First-principles data

Calculations on CuPbMg$_2$O$_4$ (space group Pmm2, no. 25) (on the lattice of CdPbMg2O4) with rev-vdW-DF2 yield a magnetic moment of 0.09 Bohr magnetons per atom.

With HSE, we obtain for Sr3Mg2Ag2As4 (space group P-3m1) an E$_{form}$ of -0.99 eV per atom.

With GGA-PBEsol, we obtain for Ti6MnCo (space group Fmmm) a DOS within ~0.4 eV of E$_F$ of 1.264 states/eV per atom.

Calculations on CaInCl$_6$ (space group Fm$\bar{3}$m, no. 225) with LDA yield a bulk elastic modulus of 33 GPa.

Calculations on EuOBr (space group P4/nmm) (+2.4% uniaxial strain along [001], other dimensions held) with rev-vdW-DF2+SOC yield a DOS within ~0.2 eV of E$_F$ of 1.763 states/eV per atom, a maximum atom-resolved spin moment of 6.035 Bohr magnetons and a magnitude of the largest atomic orbital magnetic moment of 1.120 Bohr magnetons.

Calculations on TiIr$_2$Ga (space group Fm$\bar{3}$m, no. 225) with PET-OMat-S (machine-learned potential) (remark: doubtful: the cell is unstable against strain in DFT) yield a single-crystal elastic constant C11 of -21.72 GPa, a single-crystal elastic constant C12 of 325.9 GPa and a single-crystal elastic constant C44 of 86.96 GPa.

With HSE, we obtain for AgTlMnTe$_2$ (space group F222, no. 22) a maximum atom-resolved spin moment of 4.355 Bohr magnetons.

With SevenNet-0 (machine-learned potential), we obtain for NiSn$_2$ (space group Fmmm, no. 69) a shear modulus (VRH average) of 12.56 GPa, an E$_{VRH}$ of 36.20 GPa, a single-crystal elastic constant C11 of 127.1 GPa, a single-crystal elastic constant C12 of 91.86 GPa, a single-crystal elastic constant C13 of 89.47 GPa and a single-crystal elastic constant C33 of 128.1 GPa.

Calculations on NbPd (space group P4/mmm) with r2SCAN-L yield a V/N of 16.3 Å3/atom.

Calculations on Pb$_2$HgS$_3$ (space group Immm, no. 71) with r²SCAN yield a V/N of 24.8 Å3/atom.

With r2SCAN50, we obtain for Cu$_2$CdSiSe$_2$Te$_2$ (space group Fmm2, no. 42) a computed E$_{gap}$ of 3.54 eV.

With PET-OMAD-S (machine-learned potential), we obtain for CaLiGa$_3$ (space group I$\bar{4}$m2, no. 119) (-1.5% uniaxial strain along [100]) an energy difference ΔE with respect to the unstrained lattice of 0.894 meV/atom and a uniaxial stress (+ tensile, − compressive) of -0.953 GPa.

Calculations on TiAg$_5$ (space group Cmmm, no. 65) with LDA (remark: doubtful: it includes the strain energy of another functional's geometry) yield an E$_{form}$ of 0.12 eV per atom.

With HSE, we obtain for SrAg$_2$SnS$_4$ (space group I222, no. 23) (-2.4% uniaxial strain along [010], other dimensions held) an average nearest-neighbor distance ⟨d$_{NN}$⟩ of 2.513 Å, a min. Sr–1NN distance of 3.202 Å and a longest Sr–X distance (X = first-shell neighbor) of 3.276 Å.

With HLE17, we obtain for As$_2$S$_2$Se (space group R3m, no. 160) (+0.5% biaxial strain in the (0001) plane) an effective mass of electrons of 0.22 m0.

With GGA-PBEsol, we obtain for Hf$_2$OCl$_5$ (space group I4/mmm, no. 139) (+2% biaxial strain in the (001) plane, other dimensions held) a DOS within ~0.2 eV of E$_F$ of 0.336 states/eV per atom, an energy difference ΔE with respect to the unstrained lattice of 10.07 meV/atom and an average of the two in-plane principal stresses (tension taken as positive) of 2.947 GPa.

With r²SCAN, we obtain for HfTi2Zn2Al2 (space group Cm) (Cm order with 50% unlike pairs) a DOS within ~0.4 eV of E$_F$ of 0.685 states/eV per atom and a ΔE relative to the Cmmm configuration of 2.216 meV/atom.

With PET-OMAD-S (machine-learned potential), we obtain for Hf$_4$N$_3$ (space group C2/m, no. 12) (-3% biaxial strain in the (001) plane, other dimensions held) an energy difference ΔE with respect to the unstrained lattice of 39.14 meV/atom and an average of the two in-plane principal stresses (tension taken as positive) of -17.50 GPa.

Calculations on RuInF$_6$ (space group R$\bar{3}$m, no. 166) with GGA-PBEsol (remark: not the ground state) yield a wavenumber of the lowest-lying optical phonon at the Brillouin zone centre (negative if imaginary) of -31.81 cm⁻¹.

Calculations on YTaN$_2$O (space group Ima2, no. 46) with HSEsol yield a computed direct band gap of 2.211 eV. In the lab, YTaN2O (alloy, Pnma) shows a band gap of 2.1 eV (diffuse reflectance).

Calculations on Na$_2$SnBrI$_3$ (space group I4mm, no. 107) (at 1.5 GPa) with N12 yield an effective mass of electrons of 0.14 m0.

With r2SCAN+D3(BJ), we obtain for C30H36Br2N2O4 (space group P-1) (at 0.5 GPa) a wavenumber of the lowest-lying optical phonon at the Brillouin zone centre (negative if imaginary) of 32.22 cm⁻¹.

Calculations on Hf$_2$Nb$_2$B$_3$ (space group C2/m, no. 12) (+1% biaxial strain in the (001) plane) with r²SCAN yield a longest B–X distance (X = first-shell neighbor) of 2.446 Å and a perpendicular strain ε$_⊥$ along the (001) normal of -0.712 %.

With GGA-PBEsol, we obtain for Li2PbF6 (space group P321) a wavenumber of the lowest-lying optical phonon at the Brillouin zone centre (negative if imaginary) of 42.40 cm⁻¹, a direction-averaged optical dielectric constant of 2.496, a direction-averaged n(0) of 1.580 and an extraordinary minus ordinary refractive index of -0.045.

Calculations on NbPt$_2$S$_4$Se$_2$ (space group C2/m, no. 12) (at 1.5 GPa) with r2SCAN+D3(BJ) yield a longest Pt–X distance (X = first-shell neighbor) of 2.550 Å and a volume strain ε$_V$ of -3.607 %.

With r²SCAN, we obtain for Bi$_2$O$_2$Te (space group I4/mmm, no. 139) an a of 3.992 Å, a unit-cell parameter c of 12.79 Å, a density of 9.408 g/cm3, an average nearest-neighbor distance ⟨d$_{NN}$⟩ of 2.564 Å, a min. O–1NN distance of 2.345 Å and a longest O–X distance (X = first-shell neighbor) of 2.345 Å. In experiments on Bi2O2Te (I4/mmm), a = 3.98, c = 12.7 Å (tetragonal layered).

Calculations on TiNb$_6$ (space group I4/mmm, no. 139) with GGA-PBEsol yield a DOS within ~0.2 eV of E$_F$ of 1.648 states/eV per atom.

With rVV10, we obtain for PtMoSe$_4$ (space group C2/m, no. 12) a Mo-site bond length averaged over the 6 nearest neighbours of 2.583 Å.

Calculations on Ba$_5$As$_2$OSe (space group P4/mmm, no. 123) (on the lattice of Ba5Sb2OSe) with HSE yield a single-crystal elastic constant C33 of 49.37 GPa, a single-crystal elastic constant C44 of 19.78 GPa, a ν$_H$ of 0.215, a v$_L$ (polycrystal) of 3.433 km/s, a v$_t$ (polycrystal) of 2.069 km/s and a Debye temperature from elastic constants of 204.2 K.

Calculations on skippenite (Bi$_2$Se$_2$Te) (space group R$\bar{3}$m, no. 166) (+1.2% uniaxial strain along [0001]) with rev-vdW-DF2 yield a V/N of 31.0 Å3/atom. When unstrained Bi2Se2Te (R-3m) is measured, the volume is 29.43 Å³/atom (diffraction).

With GGA-PBEsol, we obtain for defect chalcopyrite HgGa$_2$S$_4$ a computed E$_{gap}$ of 1.61 eV. Experimentally, it has a band gap of 2.84 eV (defect chalcopyrite, 298 K).

With r²SCAN, we obtain for La2Cu2AlInGa4 (space group Pmm2) an E$_{form}$ of -0.58 eV per atom.